r2SCAN+rVV10 with HSE06 band edges gives lithium nitride (10$\bar{1}$0) grown on KPrO$_{2}$(0001), lattice match 2 (remark: 4f levels left out) a valence offset (film less substrate) of 0.156 eV and a conduction offset (film less substrate) of -2.86 eV.
r2SCAN+rVV10 predicts that SrPd$_{2}$(100) on a lithium bromide (100) substrate (remark: this method failed a lab check: work of separation) has a work of separation of 0.585 J/m².
r2SCAN+rVV10 with HSE06 band edges predicts that I41/amd TiO2(101) on Fd-3m La2Hf2O7(110) has a valence offset (film less substrate) of -0.311 eV and a conduction offset (film less substrate) of -2.62 eV.
r2SCAN+rVV10 predicts that Fd-3m SrPd2(111) on Pm-3m CuAu3(111) has a work of separation of 2.19 J/m², a shortest distance across of 2.64 Å and a contact potential of -2.32 eV.
r2SCAN+rVV10 gives strontium oxide (100) on a Sr$_{2}$PdO$_{3}$(101) substrate a work of separation of 0.870 J/m², a shortest distance across of 2.43 Å and an interface dipole of 0.766 eV.
r2SCAN+rVV10 predicts that magnesium fluoride (110) on a HgCdTe$_{2}$(100) [zincblende (110)] substrate, lattice match 2 has a work of separation of 0.534 J/m², a shortest distance across of 2.39 Å and an interface dipole of 0.517 eV.
r2SCAN+rVV10 with HSE06 band edges gives F-43m CdS(111)A on R3m InSe(0001) a valence offset (film less substrate) of 0.266 eV and a conduction offset (film less substrate) of 1.25 eV.
r2SCAN+rVV10 predicts that calcium zirconate (010) on a silicon(110) substrate has a work of separation of 1.62 J/m², a shortest distance across of 1.73 Å and an interface dipole of -2.13 eV.
r2SCAN+rVV10 predicts that platinum(110) on a strontium indate (001) substrate (remark: this method failed a lab check: work of separation) has a work of separation of 1.94 J/m².
r2SCAN+rVV10 with HSE06 band edges gives a vertical molybdenum disulfide/PtSTe heterostructure of monolayers (remark: this method failed a lab check: barrier for holes) a hole barrier from the lower sheet into the upper of 1.14 eV.
r2SCAN+rVV10 gives calcium selenide (100) on a molybdenum trioxide (100) substrate a work of separation of 0.379 J/m², a shortest distance across of 2.47 Å and an interface dipole of -1.67 eV.
r2SCAN+rVV10 predicts that iridium oxide (100) on an Ir$_{3}$Si(001) substrate, lattice match 2 has a work of separation of 3.52 J/m², a shortest distance across of 1.67 Å and a contact potential of 1.28 eV.
r2SCAN+rVV10 with HSE06 band edges predicts that P63/mmc BN(0001) on R-3m Bi2Te3(0001) has a valence offset (film less substrate) of -1.61 eV and a conduction offset (film less substrate) of 3.64 eV.
r2SCAN+rVV10 gives the tungsten(110)/rock salt-structured zirconium carbide (001) interface a work of separation of 3.67 J/m², a work of adhesion (at most twice the metal's surface energy) of 3.67 J/m², a contact angle of 93.5 degrees and a spacing of 1.63 Å.
r2SCAN+rVV10 predicts that molybdenum(110) on a CuAl(11$\bar{2}$) substrate has a work of separation of 3.92 J/m², a shortest distance across of 2.46 Å and a contact potential of 0.448 eV.
r2SCAN+rVV10 with HSE06 band edges predicts that the rhenium(0001)/orthorhombic perovskite-structured calcium titanate (100) interface has an electron barrier of 0.302 eV.
r2SCAN, harmonic gives β-tridymite silica a lowest optical phonon at Γ (negative if imaginary) by r2SCAN of -87 cm⁻¹, a highest phonon at Γ without the LO shift by r2SCAN of 1265 cm⁻¹, a lowest phonon among the waves that double the cell (negative if imaginary) by r2SCAN of -87 cm⁻¹, a most imaginary phonon (negative, or 0 if there is none) by r2SCAN of -87 cm⁻¹ and a top of the phonon spectrum by r2SCAN of 1292 cm⁻¹. In experiments on SiO2 (rutile (stishovite), P42/mnm), the highest zone-centre phonon is 967 cm⁻¹ (Raman scattering).
r2SCAN+rVV10 gives sodium bromide (100) on a barium trisulfide (100) substrate a work of separation of 0.337 J/m², a shortest distance across of 2.70 Å and an interface dipole of -0.444 eV.
DFT (r2SCAN) gives rhombohedral Be$_{2}$F$_{11}$H$_{4}$Lu$_{2}$N (space group R3) a volume of 11 Å³ per atom.
r2SCAN+rVV10 gives cobalt(II) fluoride (100) on a silicon(111) substrate, lattice match 3 a shortest distance across of 1.68 Å.
r2SCAN+rVV10 gives strontium sulfide (100) on a barium stannate (100) substrate a work of separation of 2.22 J/m², a shortest distance across of 2.50 Å and an interface dipole of -0.0961 eV.
DFT (r2SCAN) predicts that the (113) surface of MgPd11P2 (space group P4/mmm) has a surface energy of 1.5 J/m².
r2SCAN+rVV10 predicts that P-3m1 CaI2(0001) on Pnma GeSe(100) has a work of separation of 0.222 J/m², a shortest distance across of 3.80 Å and an interface dipole of -0.127 eV.
r2SCAN with HSE06 band edges gives Ru2Si on GaAs(110) (remark: this method failed a lab check: a barrier's change between two contacts on one III–V crystal; this method failed a lab check: a barrier's change between two nitrides or other such compounds on Si or Ge) an electron barrier of 0.542 eV and a hole barrier of 0.683 eV.